Gd5Sb3 (P63/mcm): theory against experiment

### Lattice constant c
| source | value | notes |
|---|---|---|
| DFT-PBEsol | 6.263 Å | calculated |
| lab | 6.343 Å | D8_8 |

### Lattice constant a
| source | value | notes |
|---|---|---|
| DFT-PBEsol | 8.989 Å | calculated |
| lab | 8.975 Å | D8_8 |

### Formation energy
| source | value | notes |
|---|---|---|
| r2SCAN+rVV10 | -1.117 eV/atom | calculated |
| lab | -880 kJ/mol, or -1.14 eV/atom | formation enthalpy, powder, 300 K, calorimetry |